Computed values

tetragonal Os₂TiAl in P4/mmm
functional: DFT (r2SCAN)
volume per atom: 14.0 Å3/atom

triclinic Mg₁₃Ni₁₀O₂₄ in P-1
functional: r2SCAN+U
volume per atom: 9.3 Å3/atom

orthorhombic manganese tetraboride (MnB₄) in Immm
functional: DFT (r2SCAN)
volume per atom: 7.3 Å3/atom
observed: MnB4 (C2/m): volume = 7.33 Å³/atom (diffraction)

tetragonal MgSnBi₂ in I-42d
functional: DFT (r2SCAN)
volume per atom: 37.8 Å3/atom

orthorhombic lithium gallium disulfide
functional: DFT (r2SCAN)
volume per atom: 20.1 Å3/atom
observed: volume = 20.01 Å³/atom (diffraction)

In2TeSe2 in I41md
functional: r2SCAN+rVV10
volume per atom: 33.9 Å3/atom

orthorhombic Sr₂AgInAsPH₂ in Pmna
functional: DFT (r2SCAN)
volume per atom: 20.1 Å3/atom

orthorhombic Sr₃Ti₃O₈ in Pmma
functional: DFT (r2SCAN)
volume per atom: 12.9 Å3/atom

tetragonal Pb₂NiO₄ in P4₁22
functional: r2SCAN+U
volume per atom: 14.6 Å3/atom

2H-gallium(III) antimonide
functional: r2SCAN+rVV10
volume per atom: 28.4 Å3/atom

RbAgCdTe2 in Pnma
functional: HSE06+D3
volume per atom: 30.2 Å3/atom

Ca16Zr6TiSn9N32 in C2/m
functional: DFT (r2SCAN)
volume per atom: 13.1 Å3/atom

tetragonal ordered In₀.₂₅Al₀.₇₅As in I-42m
functional: hybrid DFT (HSE06)
volume per atom: 24.1 Å3/atom

Ga2TeS4 in I4/m
functional: HSE06+D3
volume per atom: 21.9 Å3/atom

Ag2GaBO4 in I-4
functional: DFT (r2SCAN)
volume per atom: 11.2 Å3/atom

MgTiTeO6 in P42nm
functional: r2SCAN+U
volume per atom: 10.8 Å3/atom

tetragonal Li₅AuTa₂Te₈ in P-42m
functional: DFT (r2SCAN)
volume per atom: 35.3 Å3/atom

orthorhombic lutetium digermanate (Lu₂Ge₂O₇) in Fdd2
functional: r2SCANh
volume per atom: 13.3 Å3/atom
observed: Lu2Ge2O7 (P41212): volume = 12.43 Å³/atom (diffraction)

tetragonal ThNi₂P₂ in I4/mmm
functional: DFT (r2SCAN)
volume per atom: 15.4 Å3/atom

trigonal Ga₃AsSe₂ in P3m1
functional: r2SCAN+rVV10
volume per atom: 23.9 Å3/atom

ThPt2Sn in P63/mmc
functional: DFT (r2SCAN)
volume per atom: 21.6 Å3/atom

rhombohedral ZrTi₂B₄C in R-3m
functional: DFT (r2SCAN)
volume per atom: 9.6 Å3/atom

gamma′-divanadium pentoxide
functional: r2SCAN+U
volume per atom: 13.8 Å3/atom
observed: V2O5 (Pmmn): volume = 12.65 Å³/atom (diffraction)

cubic Cs₂In₂O₃ in P2₁3
functional: r2SCAN+rVV10
volume per atom: 22.5 Å3/atom

orthorhombic magnesium germanium diarsenide (MgGeAs₂) in Pna2₁
functional: DFT (r2SCAN)
volume per atom: 24.7 Å3/atom

YCBr in C2/m
functional: r2SCAN+D4
volume per atom: 21.8 Å3/atom

orthorhombic PtWO₄ in Cmmm
functional: r2SCAN+U
volume per atom: 14.7 Å3/atom

triclinic Ga₂Al₃Sb₃Te₃ in P1
functional: r2SCAN+rVV10
volume per atom: 30.0 Å3/atom

rhombohedral La₂MgSi₂S₂ in R-3m
functional: DFT (PBEsol)
volume per atom: 21.2 Å3/atom

tetragonal W₅B₄C in P-4m2
functional: DFT (r2SCAN)
volume per atom: 10.4 Å3/atom

rhombohedral Re₃H in R-3c
functional: revTPSS
volume per atom: 11.3 Å3/atom

cubic MnCo in Pm-3m
functional: DFT (r2SCAN)
volume per atom: 11.5 Å3/atom